Crystal  Symmetry  Case  measured  Theory  Remark  Result
Lu6N3S2O  C2/m  -  -  r2SCAN  -  electronic density of states near the Fermi level (within about 0.4 eV) 0.243 states/eV per atom
SrNiPtZn₂  Cmcm, orthorhombic  -  -  MACE-MPA-0 (machine-learned potential)  -  bulk modulus B_0 77 GPa
Ga₂Al₂AsSb₃  P3m1, trigonal  -  -  r2SCAN  -  lowest zone-center optical phonon frequency (negative if imaginary) 41.83 cm^-1
Sr₃CaSO₃  Pm3̄m, cubic  -  -  r2SCAN  -  ΔH_f -2.58 eV/atom
Ga₄Al₂PSb₅  P3m1, trigonal  -  -  PBEsol+SOC  -  calculated bandgap energy 0.00 eV
wurtzite zinc telluride  P6₃mc, hexagonal  uniaxial strain ε = +0.75% along [112̄0]  -  PBEsol  -  strain energy per atom 0.283 meV per atom; tension-positive uniaxial stress 0.482 GPa
NaLiTeO₄  I4̄, tetragonal  uniaxial strain ε = +2.4% along [110]  -  evGW0@r²SCAN  -  calculated bandgap energy 6.79 eV
Ba₂MgH₆  P3̄m1, trigonal  -  a = 5.731, c = 4.519 Å (298 K, synchrotron powder XRD)  HSE06  -  ρ 4.028 g/cc; mean nearest-neighbour distance 2.138 Å; cell parameter a 5.676 Å; c lattice constant 4.507 Å; mean bond length between the Ba site and its 12 nearest neighbours 2.801 Å
In₂Ga₂AlP₅  I4̄m2, tetragonal  -  -  HSE06  -  ΔH_f -0.47 eV/atom
TiRhPtIn  I4̄m2, tetragonal  -  -  LDA  -  calculated bandgap energy 0.00 eV
LaPdSb  F-43m  -  -  PBEsol  -  ρ 7.940 g/cc; mean nearest-neighbour distance 2.921 Å; cell parameter a 6.747 Å; mean bond length between the La site and its 4 nearest neighbours 2.921 Å
Ga₃AlP₃As  Amm2, orthorhombic  -  -  DSH  -  calculated minimum direct energy gap 2.246 eV
CdY2Ag  P4/mmm  -  -  r2SCAN  -  average volume per atom 24.9 Å^3/atom
Rb3LuBr6  R-3  -  -  r2SCAN  -  maximum phonon frequency at Γ (simulation cell) 167.6 cm^-1
Cs5AgCl4  I4/mmm  -0.8% uniaxial strain along [001]  -  r2SCAN  -  average volume per atom 44.6 Å^3/atom
RuAg  Pm3̄m, cubic  -  -  mBEEF  -  average volume per atom 15.1 Å^3/atom
Fr₆Se₂IBr  P6̄m2, hexagonal  biaxial ε_∥ = -2%, (0001) plane  -  PBEsol  -  average volume per atom 54.9 Å^3/atom
NaSr₄B₃N₆  Im3̄m, cubic  -  volume = 15.48 Å³/atom (diffraction)  rVV10  -  average volume per atom 15.5 Å^3/atom
Sr₆ZrO₈  Fm3̄m, cubic  uniaxial strain ε = +3% along [111]  -  MACE-MPA-0 (machine-learned potential)  -  strain energy per atom 6.336 meV per atom; tension-positive uniaxial stress 3.809 GPa
rock-salt PbSe  Fm-3m  -2.4% uniaxial strain along [111]  -  N12  -  strain energy per atom 2.518 meV per atom; tension-positive uniaxial stress -1.091 GPa
AuVS₂  R3̄m, rhombohedral  -  -  r2SCAN  -  Debye temperature Θ_D from the average sound velocity 328.9 K
Ir₃Co  Pm3̄m, cubic  -  -  HSE06  doubtful: a missing or small moment may come from starting with too little spin, or none; without LO-TO splitting  highest optical phonon frequency at Γ 209 cm^-1
Cd₅SeTe₄  I4̄, tetragonal  -  -  Stillinger-Weber (force field)  -  bulk modulus B_0 45 GPa
NaCaAs  F4̄3m, cubic  -  -  r2SCAN  -  cell parameter a 6.922 Å; ρ 2.764 g/cc; mean nearest-neighbour distance 2.997 Å